When tetragonal In2CuAsS2 in I-4m2 is calculated with r²SCAN, the energy of formation is -0.52 eV/atom.
Measurements on CdS (F-43m) find a formation enthalpy of -147.6 kJ/mol (powder, 298 K, oxide melt drop solution calorimetry). We ran r²SCAN on zinc-blende CdS in F-43m and found that its energy of formation is -0.81 eV/atom.
When tetragonal beryllium silicon nitride in P-4m2 is calculated with r²SCAN, the energy of formation is -1.39 eV/atom.
We ran r²SCAN+rVV10 on rhombohedral Si2As in R-3m and found that its energy of formation is -0.05 eV/atom.
In the lab, Ta2O5 (β) shows a formation enthalpy of -489 kcal/mol (powder, 298.15 K, combustion bomb calorimetry). We ran r²SCAN on orthorhombic tantalum pentoxide in Pmmn and found that its energy of formation is -3.08 eV/atom.
When cubic InHo in Pm-3m is calculated with r²SCAN, the energy of formation is -0.58 eV/atom.
When hexagonal AlV3Zr2 in P63/mmc is calculated with r²SCAN, the energy of formation is -0.15 eV/atom.
When monoclinic aluminum antimonate in P21/c is calculated with r²SCAN, the energy of formation is -2.30 eV/atom.
When LuB3O6 in R3c is calculated with r²SCAN, the energy of formation is -2.87 eV/atom.
When orthorhombic CuCaP3 in P212121 is calculated with r²SCAN, the energy of formation is -0.61 eV/atom.
In experiments on SiC (phase not stated), the formation enthalpy is -66.2 kJ/mol, or -0.343 eV/atom (298 K). When wurtzite silicon carbide is calculated with HSE06, the energy of formation is -0.27 eV/atom.
Measurements on SiO2 (P42/mnm) find a formation enthalpy of -874.4 kJ/mol, or -3.0207 eV/atom (stishovite, 298 K). We ran HSE06 on stishovite (silica) and found that its energy of formation is -2.75 eV/atom.
When triclinic LuBiB15C11N15H26Te3 in P1 is calculated with r²SCAN+rVV10, the energy of formation is -0.74 eV/atom.
In the lab, Sc2O3 (Ia-3) shows a formation enthalpy of -1908.7 kJ/mol (298 K). When B-type scandium oxide in C2/m is calculated with r²SCAN, the energy of formation is -3.79 eV/atom.
When trirutile Al2TeO6 is calculated with r²SCAN, the energy of formation is -2.38 eV/atom.
When rhombohedral SnCd2Ge3Te4Se2 in R3m is calculated with r²SCANh, the energy of formation is -0.29 eV/atom.
We ran r²SCAN on Ba6Ga2O in P21/c and found that its energy of formation is -0.83 eV/atom.
We ran r²SCAN on Cr4AlSiB4 in P2/m and found that its energy of formation is -0.36 eV/atom.
When rhombohedral TiGaScMgO6 in R3 is calculated with r²SCAN, the energy of formation is -3.07 eV/atom.
When Th2SCl2 in R-3m is calculated with r²SCAN+rVV10, the energy of formation is -2.10 eV/atom.
We ran r²SCAN+rVV10 on LiSb2 in Fm-3m and found that its energy of formation is -0.19 eV/atom.
We ran r²SCAN on hexagonal GaIn2Ni3 in P6/mmm and found that its energy of formation is -0.24 eV/atom.
When rhombohedral BiNaSe2 in R-3m is calculated with r²SCAN, the energy of formation is -0.85 eV/atom.
When lepidocrocite-type vanadium oxyhydroxide in Cmc21 is calculated with r²SCAN+rVV10, the energy of formation is -2.08 eV/atom.
When monoclinic Sn3TiGe4O16 in P2 is calculated with r²SCAN, the energy of formation is -1.99 eV/atom.
We ran r²SCAN on trigonal Sn3In14Mg3Y4N24 in P3 and found that its energy of formation is -0.43 eV/atom.
We ran r²SCAN+rVV10 on Au2Al3 in P-3m1 and found that its energy of formation is -0.34 eV/atom.
We ran r²SCANh on orthorhombic Sn2HfS4 in Pnma and found that its energy of formation is -1.04 eV/atom.
We ran r²SCAN+rVV10 on tetragonal In2Ir3Li3 in P-4m2 and found that its energy of formation is -0.19 eV/atom.
We ran r²SCAN on orthorhombic NbHf in Imma and found that its energy of formation is 0.05 eV/atom.
When cubic Cu6PtPd in Fm-3m is calculated with r²SCAN, the energy of formation is -0.14 eV/atom.
When CsK2Sb in Fm-3m is calculated with r²SCAN+rVV10, the energy of formation is -0.59 eV/atom.